Simulation summary

formula & space group & case & method & volume per atom [Å^3/atom] & expt. \\
\hline
Ca5Ga2As6 & Pbam & +1.2% biaxial strain in the (100) plane & GGA-PBEsol & 23.8 & unstrained Ca5Ga2As6 (Pbam): volume = 23.90 Å³/atom (diffraction) \\